When a 2D sheet of TiSSe in P63mc (thickness of 3 layers) is calculated with vdW-DF2, the computed band-gap energy is 0.00 eV.
When anti-CdCl2-type Cs2O in R-3m is calculated with DFT-LDA, the computed band-gap energy is 0.80 eV. As measured, Cs2O (R-3m) has a band gap of 2.1 eV (n-type, approximate).
When the Bi2Se3(1 0 0) surface in Pnma (thickness t = 5.8 Å) is calculated with HSE06@PBE, the computed band-gap energy is 1.50 eV. When bulk Bi2Se3 (tetradymite, R-3m) is measured, the band gap is 0.27 eV (298 K).
We ran WC on 4H diamond (C) in P63/mmc and found that its computed band-gap energy is 4.44 eV. Experiment gives C (diamond, Fd-3m) a band gap of 5.47 eV.
We ran DFT (PBEsol) on the BiYO3(11-20) surface in P3m1 (thickness t = 7.5 Å) and found that its computed band-gap energy is 2.65 eV. In experiments on BiYO3 (defective fluorite-type cubic, Fm-3m), the smallest direct gap is 3.6 eV (film, spectroscopic ellipsometry and optical transmission).
We ran DFT (PBEsol) on the HgSe(10-10) surface in P3221 (thickness t = 8.7 Å) and found that its computed band-gap energy is 1.07 eV. Experiment gives bulk HgSe (F-43m) a band gap of 0.0 eV (zero-gap material).
We ran DFT (PBE) on the NiCu2(0 0 1) surface in I4/mmm (thickness t = 21.1 Å) and found that its computed band-gap energy is 0.00 eV.
We ran optB88-vdW on FeB in Pnma and found that its computed band-gap energy is 0.00 eV. As measured, FeB (Pnma) has a band gap of 0 eV (a metal, no gap).